When LiCu3P8 [P-1] is calculated with HSE06, the V/N is 16.6 Å^3/atom.
We ran r2SCAN+rVV10 on K2ZrO3 [C2/m] and found that its V/N is 15.2 Å^3/atom. In the lab, K2ZrO3 (Pnma) shows a volume of 18.20 Å³/atom (diffraction).
We ran r2SCAN on NaTaSe3 [Pnma] (spin-restricted) and found that its V/N is 24.4 Å^3/atom.
When Eu2IrPtSn4 [Amm2] is calculated with r2SCAN, the V/N is 23.7 Å^3/atom.
When LiHoSiO4 [Pnma] is calculated with r2SCAN+rVV10, the V/N is 11.7 Å^3/atom.
We ran r2SCAN+rVV10 on HgMoTe [Fmmm] and found that its V/N is 25.7 Å^3/atom.
We ran r2SCAN on ScMgAl2 [Fm-3m] and found that its V/N is 18.8 Å^3/atom.
When Cs2BaEuI6 [P2_1/c] is calculated with PBE, the V/N is 53.7 Å^3/atom.
We ran PBE on Fe2CoP [I-4] and found that its V/N is 11.1 Å^3/atom.
We ran r2SCAN on GdNi2RhB [P4/mmm] and found that its V/N is 13.5 Å^3/atom.
We ran r2SCAN on Li3Fe3Sb2O12 [P1] and found that its V/N is 10.3 Å^3/atom.
When CaPdH2 [P4/mmm] is calculated with PBE, the V/N is 12.3 Å^3/atom.
When Ba2MgTeO6 [Fm-3m] is calculated with PBE, the V/N is 13.9 Å^3/atom.
When ThCu2Sn2 [P21/m] is calculated with r2SCAN, the V/N is 20.8 Å^3/atom.
We ran r2SCAN on LiO3 (lithium ozonide) [Cmcm] and found that its V/N is 9.7 Å^3/atom. In the lab, LiO3 (Imm2) shows a volume of 9.78 Å³/atom (diffraction).
We ran vdW-DF-cx on Pb2ZrTiO6 (lead zirconate titanate 50/50) [R3m] and found that its V/N is 13.3 Å^3/atom.
We ran r2SCAN+U+rVV10 on MgTi2O4 [I4_1/a] and found that its V/N is 11.2 Å^3/atom.
When TbNiPtGe [P2_1/c] (spin-restricted) is calculated with PBE, the V/N is 17.4 Å^3/atom.
We ran HSE06 on LiBaLaWO6 [P1] and found that its V/N is 13.1 Å^3/atom.
We ran r2SCAN on Ra2ScNbO6 [Pma2] and found that its V/N is 14.8 Å^3/atom.
When MoTcCl7 [C2/m] is calculated with r2SCAN+U, the V/N is 26.3 Å^3/atom.
We ran r2SCAN+rVV10 on MnWCl7 [P4_2/mmc] and found that its V/N is 27.6 Å^3/atom.
We ran r2SCAN+D4 on BiAsTeS2 [P2_1/c] and found that its V/N is 27.4 Å^3/atom.
We ran r2SCAN+D4 on Cd(OH)F·H2O [Cm] and found that its V/N is 10.0 Å^3/atom.